First-principles data

tetragonal TaTi2Al4 (I4/mmm, #139); DFT (r2SCAN); basal-plane resistivity due to electron-phonon scattering at 300 K: 64.14 μΩ-cm; ρph(300 K) along c: 23.88 μΩ-cm; λ: 0.355; electron mean free path at 300 K: 4.878 nm
trigonal GaBNSb (P3m1, #156), under biaxial strain of +1.2% in the (0001) plane; DFT (r2SCAN); basal-plane resistivity due to electron-phonon scattering at 300 K: 37.71 μΩ-cm; ρph(300 K) along c: 86.35 μΩ-cm; λ: 0.332; electron mean free path at 300 K: 10.42 nm
Ta2Co (I4/mcm); DFT (r2SCAN); basal-plane resistivity due to electron-phonon scattering at 300 K: 47.40 μΩ-cm; ρph(300 K) along c: 50.23 μΩ-cm; λ: 0.533; electron mean free path at 300 K: 2.791 nm
tetragonal W2Cu3Zn (P4/mmm, #123), lattice fixed to that of W2Ir3Zn; DFT (PBEsol); basal-plane resistivity due to electron-phonon scattering at 300 K: 13.80 μΩ-cm; ρph(300 K) along c: 39.33 μΩ-cm; λ: 0.487; electron mean free path at 300 K: 7.622 nm
hexagonal Mo2RuAl3 (P63/mmc, #194); DFT (r2SCAN); basal-plane resistivity due to electron-phonon scattering at 300 K: 51.46 μΩ-cm; ρph(300 K) along c: 32.45 μΩ-cm; λ: 0.409; electron mean free path at 300 K: 4.059 nm
HfTiB4 (P6/mmm), 2 + 2 superlattice; DFT (PBEsol); basal-plane resistivity due to electron-phonon scattering at 300 K: 5.561 μΩ-cm; ρph(300 K) along c: 7.877 μΩ-cm; λ: 0.130; electron mean free path at 300 K: 40.14 nm
trigonal Sc2Ti3N4 (P-3m1, #164), lattice fixed to that of Sc2Hf3N4; DFT (PBEsol); basal-plane resistivity due to electron-phonon scattering at 300 K: 83.71 μΩ-cm; ρph(300 K) along c: 101.1 μΩ-cm; λ: 0.550; electron mean free path at 300 K: 2.411 nm
tetragonal Ca2YZn3 (P4/mmm, #123); DFT (r2SCAN); basal-plane resistivity due to electron-phonon scattering at 300 K: 25.36 μΩ-cm; ρph(300 K) along c: 30.79 μΩ-cm; λ: 0.490; electron mean free path at 300 K: 5.238 nm
AlHfPd2 (P4/mmm); DFT (PBEsol) (remark: doubtful); basal-plane resistivity due to electron-phonon scattering at 300 K: 15.77 μΩ-cm; ρph(300 K) along c: 21.84 μΩ-cm; λ: 0.599; electron mean free path at 300 K: 6.149 nm [lab value: AlHfPd2 (Fm-3m): electron–phonon coupling constant = 0.68 (polycrystal, by McMillan's formula, inverted McMillan formula from Tc and the Debye temperature)]
tetragonal ZrTiZn2Si4 (P4mm, #99), lattice fixed to that of ZrTiCu2Si4; DFT (PBEsol); basal-plane resistivity due to electron-phonon scattering at 300 K: 32.12 μΩ-cm; ρph(300 K) along c: 74.27 μΩ-cm; λ: 0.314; electron mean free path at 300 K: 6.834 nm
hexagonal ZrTa2SiC2 (P63mc, #186), lattice fixed to that of ZrTa2AlC2; DFT (PBEsol); basal-plane resistivity due to electron-phonon scattering at 300 K: 60.06 μΩ-cm; ρph(300 K) along c: 74.19 μΩ-cm; λ: 0.870; electron mean free path at 300 K: 2.609 nm
TaNi6Cd (P4/mmm), on the lattice of TaNi6In; DFT (PBEsol); basal-plane resistivity due to electron-phonon scattering at 300 K: 14.37 μΩ-cm; ρph(300 K) along c: 34.50 μΩ-cm; λ: 0.124; electron mean free path at 300 K: 11.59 nm